Computed values

Q: What does HSE give for scheelite-type HoVO4 (remark: 4f levels left out)?
A: The theoretical bandgap is 4.31 eV.
Measurements on HoVO4 (I41/amd) find a band gap of 3.79 eV (optical absorption).